Calculated properties

At the HSE03 level, GeSc3SbS7 (P3m1) shows a calculated minimum vertical band gap of 1.501 eV. At the GW (G₀W₀@PBE) level, rhombohedral ordered Sn0.125Ge0.125Si0.75 (R3m) shows a calculated minimum vertical band gap of 0.586 eV. According to RPBE, TiSi3O8 (Cmmm) has a calculated minimum vertical band gap of 1.695 eV. According to B3LYP, orthorhombic In3PAs2 (Imm2) has a calculated minimum vertical band gap of 0.877 eV. Measurements on In3PAs2 (alloy, F-43m) find a band gap of 0.7 eV (0 K, transmission edge and photoluminescence). At the PBE+rVV10L level, monoclinic ordered MoS0.75Te1.25 (Pm) (+3% biaxial strain in (001), no Poisson relaxation) shows a calculated minimum vertical band gap of 0.832 eV. At the DFT-PBEsol level, tetragonal CsPbBr2Cl (P4/mmm) (+1.6% biaxial strain in (100), no Poisson relaxation) shows a calculated minimum vertical band gap of 1.571 eV. Experiment gives unstrained CsPbBr2Cl (alloy, Pnma) a band gap of 2.59 eV. According to DFT-PBEsol, cubic Sr2YVO6 (Fm-3m) has a calculated minimum vertical band gap of 1.473 eV. According to HSE03, defect chalcopyrite cadmium gallium sulfide has a calculated minimum vertical band gap of 2.977 eV. Experiment gives CdGa2S4 (I-4) a smallest direct gap of 3.25 eV (thiogallate, 300 K, forbidden transition, optical).